{"formula": "L21 MnCo2Ge", "case": "-1.5% biaxial strain parallel to (001)", "observed": "unstrained MnCo2Ge (Fm-3m): saturation moment per atom 1.278 μB (saturation magnetisation)", "xc": "GGA-PBEsol", "net magnetization [μB per atom]": 1.25}
{"formula": "tetragonal perovskite SrRuO3", "sg": "I4/mcm", "case": "uniaxially strained by -2% along [001]", "observed": "unstrained SrRuO3 (orthorhombic perovskite, Pnma): saturation moment per atom 0.28 μB", "xc": "r2SCAN+SOC", "net magnetization [μB per atom]": 0.40}
{"formula": "tetragonal FeIr2Rh", "sg": "I-4m2", "case": "at 4 gigapascals", "xc": "GGA-PBEsol", "net magnetization [μB per atom]": 0.65}
{"formula": "tetragonal Co2PdPt5", "sg": "I4/mmm", "case": "uniaxially strained by -1.2% along [001]", "xc": "r2SCAN+rVV10", "net magnetization [μB per atom]": 0.77}
{"formula": "Ni3SeO5", "sg": "R3", "xc": "PBEsol+U+SOC", "net magnetization [μB per atom]": 0.67}
{"formula": "monoclinic LiFeO2", "sg": "P2/c", "xc": "r2SCANh", "net magnetization [μB per atom]": 0.00}
{"formula": "rhombohedral NaIrF6", "sg": "R-3m", "xc": "r2SCAN meta-GGA", "net magnetization [μB per atom]": 0.25}
{"formula": "tetragonal TiCo4Al3", "sg": "I4/mmm", "xc": "GGA-PBEsol", "net magnetization [μB per atom]": 0.11}
{"formula": "WFe4", "sg": "I4/mmm", "xc": "HISS", "remark": "doubtful: it relaxed to a cell whose proportions differ from the given one's by over 8%", "net magnetization [μB per atom]": 2.17}
{"formula": "tetragonal LaMn2AlGaSi", "sg": "P4mm", "xc": "GGA-PBEsol", "net magnetization [μB per atom]": 0.22}
{"formula": "cubic ZrFe4Au", "sg": "F-43m", "xc": "HISS", "net magnetization [μB per atom]": 1.76}
{"formula": "paramontroseite VO2", "case": "+3.6% [001]/[100] shear strain", "xc": "TPSS", "net magnetization [μB per atom]": 0.33}
{"formula": "orthorhombic MnIrPtAu", "sg": "Pmmm", "case": "lattice fixed to that of TiIrPtAu", "xc": "GGA-PBEsol", "net magnetization [μB per atom]": 0.98}
{"formula": "cubic Nb3CrC4", "sg": "Pm-3m", "case": "+1% biaxial strain parallel to (001)", "xc": "HSE06 hybrid DFT", "net magnetization [μB per atom]": 0.30}
{"formula": "Gd2Rh6BC", "sg": "Fm-3m", "xc": "GGA-PBEsol", "net magnetization [μB per atom]": 1.39}
{"formula": "Fe2CuPt", "sg": "P4/mmm", "xc": "r2SCAN meta-GGA", "net magnetization [μB per atom]": 1.61}
{"formula": "rhombohedral MnZnSe2", "sg": "R-3m", "xc": "AM05", "remark": "not the ground state", "net magnetization [μB per atom]": 1.21}
{"formula": "monoclinic MnSnS4", "sg": "P2/m", "case": "+4.5% [010]/[001] shear strain", "xc": "r2SCAN meta-GGA", "net magnetization [μB per atom]": 0.50}
{"formula": "Co8Al3C", "sg": "P422", "xc": "PBEsol+SOC", "net magnetization [μB per atom]": 0.69}
{"formula": "trigonal IrPt5Ni3", "sg": "P31m", "xc": "HSE06 hybrid DFT", "net magnetization [μB per atom]": 0.69}
{"formula": "orthorhombic Ta2AlCo5", "sg": "C222", "case": "uniaxially strained by -1.2% along [100]", "xc": "r2SCAN meta-GGA", "net magnetization [μB per atom]": 0.43}
{"formula": "orthorhombic V3Mn6Al2Ga", "sg": "Immm", "xc": "r2SCAN+rVV10", "remark": "doubtful", "net magnetization [μB per atom]": 1.07}
{"formula": "rhombohedral YCrF6", "sg": "R-3", "xc": "r2SCAN50", "net magnetization [μB per atom]": 0.38}
{"formula": "monoclinic MgCuF4", "sg": "P2_1/c", "xc": "MVS", "net magnetization [μB per atom]": 0.17}
{"formula": "Ti2CoS3", "sg": "P6322", "xc": "HSE06 hybrid DFT", "remark": "not the ground state", "net magnetization [μB per atom]": 0.67}
{"formula": "Fe3MnB2", "sg": "Fmm2", "xc": "optB86b-vdW", "net magnetization [μB per atom]": 1.11}
{"formula": "cubic MnPd2In", "sg": "Fm-3m", "case": "-1.5% biaxial strain parallel to (001)", "xc": "r2SCAN+SOC", "net magnetization [μB per atom]": 1.11}
{"formula": "ReRhCoSi", "sg": "F-43m", "xc": "HSE06 hybrid DFT", "net magnetization [μB per atom]": 1.25}
{"formula": "trigonal Fe2Co3Ge", "sg": "P-3m1", "case": "uniaxially strained by -1% along [0001]", "xc": "HSE06 hybrid DFT", "net magnetization [μB per atom]": 1.83}
{"formula": "MgMn2O3", "sg": "Immm", "case": "on the lattice of MgCu2O3", "xc": "PBEsol+SOC", "net magnetization [μB per atom]": 1.52}
{"formula": "orthorhombic FeSn", "sg": "Cmmm", "xc": "HSE06 hybrid DFT", "net magnetization [μB per atom]": 1.39}
{"formula": "tetragonal NbNi8", "sg": "I4/mmm", "xc": "GGA-PBEsol", "net magnetization [μB per atom]": 0.09}